Computed values

Q: What does N12-SX give for tetragonal Au<sub>2</sub>NiGa (P4/mmm)?
A: The density of electronic states g(E) within roughly 0.2 eV on either side of the Fermi level is 0.339 states/eV per atom and the ⟨v<sub>F</sub>⟩ is 7.570 10⁵ m/s.

Task: estimate the PET-MAD-S 1.6+D3(BJ) (machine-learned potential) result for trigonal Li<sub>2</sub>TiF<sub>6</sub> (P-31m).
Answer: enthalpy of formation -3.54 eV/atom

Task: estimate the HSE result for tetragonal ordered Mg<sub>0.25</sub>Zn<sub>0.75</sub>Te (P-4m2).
Answer: theoretical E<sub>g</sub> 2.32 eV
As measured, Mg0.25Zn0.75Te (alloy, F-43m) has a band gap of 2.4 eV (UV-vis-NIR transmittance).

Task: estimate the SOGGA11-X result for Ge₃SSeTe (Cm, no. 8).
Answer: theoretical E<sub>g</sub> 1.88 eV

Q: What does HSE give for hexagonal ScInS<sub>2</sub> (P6<sub>3</sub>/mmc) (-4.5% biaxial strain in the (0001) plane, other dimensions held) (remark: without LO-TO splitting)?
A: The maximum zone-center phonon frequency (no LO-TO splitting) is 414 cm^-1.

Task: estimate the LDA+U result for trigonal W<sub>2</sub>CrSe<sub>4</sub>Te<sub>2</sub> (P3m1) (remark: not the ground state; doubtful).
Answer: conduction-band effective mass 0.72 m_0

Task: estimate the rev-vdW-DF2 result for rhombohedral As<sub>2</sub>SSe<sub>2</sub> (R-3m).
Answer: directional harmonic mean hole mass ⟨1/m<sub>h</sub>*⟩⁻¹ 0.235 m_0, G<sub>VRH</sub> 26.77 GPa, modulus of elasticity (Hill average) 65.75 GPa, elastic modulus C<sub>11</sub> 118.8 GPa and elastic modulus C<sub>12</sub> 26.70 GPa

Q: What does DFT-LDA give for rhombohedral ordered SrSe<sub>0.5</sub>Te<sub>0.5</sub> (R3m) (remark: doubtful: it includes the strain energy of another functional's geometry)?
A: The enthalpy of formation is -1.84 eV/atom.

Task: estimate the MACE-MPA-0 (machine-learned potential) result for cubic Co<sub>2</sub>AlSi (Fm-3m) (-0.8% biaxial strain in the (110) plane).
Answer: atomic volume 10.7 Å^3/atom

Q: What does HSE03 give for tetragonal Ti<sub>2</sub>CuAl (P4/mmm) (remark: without LO-TO splitting)?
A: The maximum zone-center phonon frequency (no LO-TO splitting) is 349 cm^-1.

Q: What does GGA-PBEsol give for orthorhombic Mg<sub>3</sub>S<sub>2</sub>Se (Immm)?
A: The enthalpy of formation is -1.40 eV/atom.

Q: What does LDA+U give for α-Sr<sub>2</sub>CrO<sub>4</sub> (I4/mmm)?
A: The magnetic moment per atom is 0.29 μB/atom.